In the lab, Al2GaN3 (alloy, P63mc) shows a band gap of 4.87 eV (film, optical transmittance and reflectance). hybrid DFT (HSE06) gives Al2GaN3 (Cm) a computed band gap of 4.69 eV.